Crystal; Space group; System; lab value; Functional; Cell volume per atom [Å³ per atom]
titanium platinum tin silicide Ti3Pt3SnSi2; Imm2; -; -; r²SCAN; 18
half-Heusler GePdTi; -; -; GePdTi (P-62m): volume = 15.52 Å³/atom (293 K, diffraction); PET-OMat-S (machine-learned potential); 18
lithium indium fluoride LiIn4F5; I4/m; -; -; r²SCAN; 17
TiTeS2; Pmn21; -; -; HSE06+D3(BJ); 20
GdCuOSe; P4/nmm; +0.75% uniaxial strain along [100]; -; r²SCAN; 17
CNNbTi; R-3m; -; -; PET-OMAD-S (machine-learned potential); 10
AsGa3P2; Cmc21; -; -; r²SCAN; 21
titanium vanadium tantalum carbide TiV2TaC4; R3m; -; -; r2SCAN+SOC; 10